First-principles data

Ge$_{8}$S$_{3}$Se$_{4}$Te (space group Pm, #6), +1.5% shear, axes [001] and [010] by DFT (LDA) -> hole mass (harmonic mean over directions) 0.456 m_e
gray selenium, (0001)-plane biaxial strain: +3% by DFT (LDA) (remark: doubtful: it relaxed to a cell whose proportions differ from the given one's by over 8%) -> hole mass (harmonic mean over directions) 0.218 m_e, energy relative to the unstrained cell 4.917 meV/atom, mean in-plane stress, positive in tension 1.083 GPa [measured: unstrained Se (trigonal, P3121): hole mass 1.4 m_e (density-of-states)]
AlInSc$_{2}$N$_{4}$ (space group C2/m, #12), uniaxially strained by +1.6% along [100] by DFT-PBE (remark: doubtful: the k-points may have missed a band edge, or a crossing of bands) -> hole mass (harmonic mean over directions) 0.661 m_e
LaLuO3 (space group R-3c), at 16 GPa by revPBE+D3(BJ) -> hole mass (harmonic mean over directions) 0.966 m_e
MgZn3S4 (space group Pm) by DFT-r2SCAN -> hole mass (harmonic mean over directions) 0.508 m_e
ScGaO$_{3}$ (space group R32, #155) by DFT-PBEsol (remark: doubtful) -> hole mass (harmonic mean over directions) 1.371 m_e
SnSiO$_{4}$ (space group I$\bar{4}$, #82) by DFT-PBEsol (remark: doubtful) -> hole mass (harmonic mean over directions) 4.403 m_e
cinnabar-type mercury telluride, ε$_{biax}$ = +2% in the (0001) plane, all other strains zero by DFT-PBE -> hole mass (harmonic mean over directions) 0.774 m_e, energy relative to the unstrained cell 1.190 meV/atom, mean in-plane stress, positive in tension 0.268 GPa [measured: unstrained HgTe (F-43m): hole mass 0.5 m_e (density-of-states)]
layered lithium niobite, (0001)-plane biaxial strain: +1% by DFT-r2SCAN -> hole mass (harmonic mean over directions) 0.629 m_e, energy relative to the unstrained cell 3.044 meV/atom, mean in-plane stress, positive in tension 5.492 GPa
Al3InP4 (space group P-43m), +1% biaxial strain in the (001) plane, other dimensions held by PBE+D3 -> hole mass (harmonic mean over directions) 0.338 m_e, energy relative to the unstrained cell 2.328 meV/atom, mean in-plane stress, positive in tension 1.690 GPa
CdMgGe$_{2}$O$_{4}$ (space group Pm, #6), in the unit cell of MgCdSn$_{2}$O$_{4}$ by DFT-r2SCAN -> hole mass (harmonic mean over directions) 1.085 m_e
Cd$_{2}$MgCaCl$_{8}$ (space group P2/m, #10), +3.38% shear, axes [010] and [100] by optB88-vdW (remark: doubtful) -> hole mass (harmonic mean over directions) 1.364 m_e
chalcopyrite magnesium silicon arsenide by DFT (LDA) -> hole mass (harmonic mean over directions) 0.222 m_e, shear modulus (Hill average) 28.10 GPa, Young's modulus (Hill average) 73.73 GPa, elastic constant C11 103.1 GPa, elastic constant C12 46.81 GPa
Bi$_{2}$Mg$_{2}$Ca (space group P$\bar{3}$m1, #164) by DFT-PBEsol -> hole mass (harmonic mean over directions) 0.093 m_e [measured: hole mass 0.46 m_e (single crystal, density-of-states mass from room-temperature Seebeck and Hall data)]
PZT 50/50 (space group P4mm, #99), uniaxially strained by +1.5% along [100] by DFT-PBEsol (remark: doubtful) -> hole mass (harmonic mean over directions) 0.502 m_e
In$_{2}$GaBN$_{4}$ (space group Pm, #6) by DFT-r2SCAN -> hole mass (harmonic mean over directions) 0.330 m_e
2H-tungsten diselenide (space group P6$_{3}$/mmc, #194), (0001)-plane biaxial strain: -1% by rVV10 -> hole mass (harmonic mean over directions) 0.944 m_e, energy relative to the unstrained cell 2.905 meV/atom, mean in-plane stress, positive in tension -2.154 GPa [measured: WSe2 (single layer, P63/mmc): hole mass 0.54 m_e (monolayer, film, ARPES)]
ZnHgS$_{2}$ (space group P3m1, #156), at p = 3 GPa by DFT-r2SCAN -> hole mass (harmonic mean over directions) 0.324 m_e
ScInN2 (space group Cm) by DFT-PBE (remark: doubtful) -> hole mass (harmonic mean over directions) 0.623 m_e
sodium peroxide (space group Immm, #71), (010)-plane biaxial strain: -3.6% by r2SCAN+D3(BJ) -> hole mass (harmonic mean over directions) 2.598 m_e, energy relative to the unstrained cell 12.11 meV/atom, mean in-plane stress, positive in tension -4.306 GPa
TiZr$_{2}$SiO$_{8}$ (space group Cmmm, #65) by DFT-PBEsol -> hole mass (harmonic mean over directions) 1.955 m_e
AlIn$_{3}$As$_{4}$ (space group Pm, #6) by LAK -> hole mass (harmonic mean over directions) 0.141 m_e
SnMg$_{2}$GeO$_{6}$ (space group R3, #146), uniaxially strained by +0.8% along [1$\bar{1}$00] by vdW-DF-C09 (remark: doubtful) -> hole mass (harmonic mean over directions) 1.886 m_e
Hf$_{3}$Se$_{2}$S$_{4}$ (space group P$\bar{1}$, #2) by r2SCAN+D3(BJ) -> hole mass (harmonic mean over directions) 0.748 m_e